Calculated properties

La₄Ti₃O₁₂ (lanthanum titanium oxide) [R3̄, No. 148] ((112̄0) plane strained biaxially by -2%) was studied in GGA-PBEsol, where its computed band gap Eg equals 2.78 eV. As measured, La4Ti3O12 (R-3) has an optical gap of 3.9 eV (at an unstated temperature, from a diffuse-reflectance Tauc plot, on a powder).
Rb₃NbO₈ (rubidium niobium oxide) [I4̄2m, No. 121] was studied in PBEsol+DMFT, where its computed band gap Eg equals 4.34 eV.
Within r²SCAN, Hg₂Pb₄SeTe₅ [P3m1, No. 156] is found to have a computed band gap Eg of 0.28 eV.
Within HSE12s, CaAuAs (calcium gold arsenide) [P6̄m2, No. 187] (+2.4% strain applied along the [11̄00] axis) is found to have a computed band gap Eg of 0.00 eV.
Ru₂NiCuAl₆ intermetallic [Amm2, No. 38] was studied in r²SCAN, where its computed band gap Eg equals 0.00 eV.
Sc5Ge3 [P63/mcm] (+1.6% uniaxial strain along [1-100]) was studied in HSE, where its computed band gap Eg equals 0.00 eV.
Within HSE, YAgSe2 [C2/m] (-3% biaxial strain in the (100) plane) is found to have a computed band gap Eg of 2.34 eV.
Within HSE, CsTiSe2 [C2/c] is found to have a computed band gap Eg of 1.90 eV.
C₁₇H₁₅NO₄ [P1, No. 1] (at 1.5 GPa) was studied in DD-RSH-CAM, where its computed band gap Eg equals 4.90 eV.
α-Np was studied in LDA (VWN), where its computed band gap Eg equals 0.00 eV. Experiment gives Np (Pnma) a band gap of 0 eV (a metal, no gap).
Within rev-vdW-DF2, Se₆TaTe₂Ti₃ [P6̄m2, No. 187] (keeping the TaMo₃Se₆Te₂ lattice) is found to have a computed band gap Eg of 0.00 eV.
NbRu₂Ti₂V₂Zr [P4̄m2, No. 115] was studied in HSEsol, where its computed band gap Eg equals 0.00 eV.
Within r2SCAN+rVV10, C₉H₅N [P1̄, No. 2] is found to have a computed band gap Eg of 3.06 eV.
Ni₁₁Si₅ (nickel silicide) [Pm3̄m, No. 221] was studied in LDA, where its computed band gap Eg equals 0.00 eV.
Within GLLB-SC, Cd₅SSe₅Zn [P3m1, No. 156] ((0001) in-plane biaxial strain of -3%, no out-of-plane cell relaxation) is found to have a computed band gap Eg of 1.43 eV.
Ti₆Tl₂O (titanium thallium oxide) [Fm3̄m, No. 225] was studied in r²SCAN (remark: doubtful: the gap is so narrow that the bands may be crossed or inverted), where its computed band gap Eg equals 0.09 eV.